* 0.96-µm-thick Al2AsSb layer doped at 1 × 10¹⁵ cm⁻³: PBE phonon scattering with HSE06-matched bands in an energy-diffusion equation electron vd at breakdown 0.562 10⁷ cm/s
* TiPtAu in P4/nmm, (110)-oriented surface: r2SCAN meta-GGA γ_surf 1.52 J m-2
* tetragonal BiOI, (001)-oriented surface: r2SCAN+rVV10 semilocal ionization energy 6.55 eV, electron affinity at the semilocal level 4.54 eV
* BaLaNi2N2 in Pmn21: r2SCAN meta-GGA volume 18.2 Å^3/atom
* LaIrGaSnSi in P4/nmm: r2SCAN meta-GGA E_form -0.75 eV per atom
* BaLaCuO4 in P4/nmm: r2SCAN meta-GGA E_form -2.40 eV per atom
* Lu5ScGa10O24 in I-4c2: HSE06 hybrid DFT computed energy gap 5.25 eV
* Cs8BiTe in P4mm: rev-vdW-DF2 ρ_calc 3.22 g/cm^3, total density of states (TDOS) at EF 0.463 per eV per atom
* WOsSiB in Cmcm: r2SCAN meta-GGA ρ_calc 14.42 g/cm^3, ΔE vs. competing phases 162 meV/atom, E_coh 6.95 eV per atom, total density of states (TDOS) at EF 0.39 per eV per atom
* ThCr2Si2 in I4/mmm: DFT (PBE) maximum on-site magnetic moment 2.29 μB, magnetisation μ0M 0.00 T, absolute spin polarisation at the Fermi level 0.0 %, energetic preference for ferromagnetism over the lowest-lying alternative ordering -158 meV per magnetic atom; vs experimental value: ordered moment 1.2 μB (for Cr, give or take 0.15, at 1.5 K, by neutron diffraction, on a powder)
* Cs2YbI2F2 in I4/mmm: r2SCAN+rVV10 E_form -2.59 eV per atom
* SrSn3S4 in Cm: an optimally tuned hybrid (PBE-based, with a spin-orbit correction) computed lowest direct band gap minus fundamental band gap from the optimally tuned hybrid 0.04 eV
* NpCdSn2 in P4/mmm: r2SCAN meta-GGA ΔE vs. competing phases -8 meV/atom, total density of states (TDOS) at EF 0.51 per eV per atom
* NaMg4V3O12 in I-42d: r2SCAN meta-GGA E_form -2.80 eV per atom
* polar HfO2 with an O3c vacancy next to Al (Δμ(O) = −2 eV): our DFT code (r2SCAN, Freysoldt) adiabatic detrapping energy of the first captured electron 1.50 eV, relaxation energy of the first added electron 1.08 eV, binding energy 1.17 eV
* NbOCl3 in C2/c: r2SCAN+rVV10 ρ_calc 2.91 g/cm^3, ΔE vs. competing phases 46 meV/atom, E_coh 4.64 eV per atom; vs experimental value: NbOCl3 (P42/mnm): density 3.05 g/cm³
* BaMgSbH in P3m1, (02-21)-oriented surface: r2SCAN+rVV10 (remark: may be polar) γ_surf 0.74 J m-2
* fourfold vacancy in HfO2, 5 nm on 3.5 nm of SiO2: VASP (PBEsol, Makov-Payne) binding energy 0.000 eV, memory window ΔVth 3.07 V, base-10 logarithm of the retention time t_ret in s 9.85, log10 of the erase time in seconds -0.856
* LaCuTe2 in Pnma: r2SCAN meta-GGA ρ_calc 5.96 g/cm^3, ΔE vs. competing phases 85 meV/atom, E_coh 4.23 eV per atom
* 650 °C-grown Si with 10^18/cm³ B doping: VASP (PBEsol with hybrid band edges) (remark: an upper limit) log₁₀(compensating charge density/cm⁻³) 12
* LaTaO2F4 in P63/m: r2SCAN+rVV10 net magnetization 0.00 Bohr magnetons per atom
* B20 RhSi in P213: r2SCAN meta-GGA ρ_calc 8.48 g/cm^3, ΔE vs. competing phases 39 meV/atom, E_coh 5.86 eV per atom, total density of states (TDOS) at EF 0.12 per eV per atom; vs experimental value: density 8.513 g/cm³ (cubic)
* AlRh3Te6 in R-3: r2SCAN meta-GGA E_form -0.45 eV per atom
* SnTaS2 in P63/mmc, (0001)-oriented surface: r2SCAN meta-GGA γ_surf 0.40 J m-2